When Ag₂Al₂STe₃ (P1) is calculated with PBEsol0, the computed band gap is 2.72 eV.
We ran revM11 on Be2Zn2STe3 (R3m) (+1.12% shear strain between [11-20] and [0001]) and found that its computed band gap is 6.83 eV.
We ran HSE06@PBE on W₃MoO₁₂ (Pmm2) (-0.5% biaxial strain in the (010) plane) and found that its computed band gap is 1.99 eV.
We ran M06-SX on Ta₂FeZn (P4/mmm) and found that its computed band gap is 0.00 eV.
When La₇YO₁₂ (Pm) is calculated with optB88-vdW, the computed band gap is 2.37 eV.
When Rh₈CuNi (P4/mmm) (at 16 GPa) is calculated with r2SCAN+rVV10, the computed band gap is 0.00 eV.
When Ag6GeSO8 (I41/amd) (+1% biaxial strain in the (001) plane) is calculated with HSE06, the computed band gap is 0.76 eV.
When Bi2TaAsO8 (P2/c) is calculated with LC-ωPBE, the computed band gap is 9.71 eV.
We ran DD-r2SCANH on θ-Al₂O₃ (C2/m) (+2.25% shear strain between [100] and [010]) and found that its computed band gap is 8.45 eV. Measurements on unstrained Al2O3 (θ, C2/m) find a band gap of 7.4 eV.
We ran PBEsol on LaB₆ (Pm3̄m) and found that its computed band gap is 0.00 eV.
We ran HSE06 on Ba₃BiAs₄ (Immm) (+1.5% uniaxial strain along [001]) and found that its computed band gap is 0.00 eV.
We ran rev-vdW-DF2 on GeClBr (C2/m) and found that its computed band gap is 2.35 eV.
When AgF2 (Cmce) (+0.5% biaxial strain in the (010) plane) is calculated with r2SCAN, the computed band gap is 0.00 eV. In experiments on unstrained AgF2 (alpha-AgF2, Pbca), the band gap is 2.2 eV (ceramic, spectroscopic ellipsometry).
We ran LDA on Zr3S2Se2Te2 (P3m1) (P3m1 order with 33% unlike pairs) and found that its computed band gap is 0.00 eV.
When V₂CSb (P6₃/mmc) (+4.5% biaxial strain in the (0001) plane) is calculated with HSE06, the computed band gap is 0.00 eV.
When CoPSe (P2₁/c) (+2.4% biaxial strain in the (100) plane, other dimensions held) is calculated with HSE06 (remark: doubtful: the step to a band edge, which was taken from another method's bands, may not hold here), the computed band gap is 0.81 eV.
When SbAlCl₆ (C2/m) (+0.5% biaxial strain in the (010) plane) is calculated with r2SCAN+D3(BJ), the computed band gap is 3.85 eV.
When Li₃NbS₂Se₂ (Cc) (Cc order with 67% unlike pairs) is calculated with PBE0 (remark: doubtful: a label or description may not fit the structure that was computed), the computed band gap is 4.12 eV.
When CsAsS₃ (Immm) is calculated with PBEsol+D3(BJ), the computed band gap is 1.56 eV.
We ran B1WC on InVO₄ (I4₁/a) (+4.5% shear strain between [100] and [001]) and found that its computed band gap is 3.03 eV.
We ran r2SCAN+D3(BJ) on C₂₉H₂₃OP (Cc) (at 0.5 GPa) and found that its computed band gap is 3.73 eV.
When TaP (I4₁md) is calculated with HISS+SOC, the computed band gap is 0.00 eV. As measured, it has a band gap of 0 eV (metallic, no gap).
We ran PBEsol on wolframite InTaO₄ (P2/c) (-0.5% biaxial strain in the (001) plane) and found that its computed band gap is 3.63 eV.
We ran r2SCAN-L on TiCr₅Ge₂ (P4̄m2) (at 12 GPa) and found that its computed band gap is 0.00 eV.